C10H16Br6In2P2 (Pm): calculated and measured properties

Volume
- calculated, r²SCAN+rVV10: 16.1 Å³/atom
- lab: 16.33 Å³/atom (120 K, diffraction)